Calculated properties

compound, symmetry, measured, method, cell volume per atom [Å^3/atom]
CuGaSe2 (CGSe), I-42m, "CuGaSe2 (I-42d): volume 21.76 Å³/atom (293 K, diffraction)", r2SCAN meta-GGA, 24.0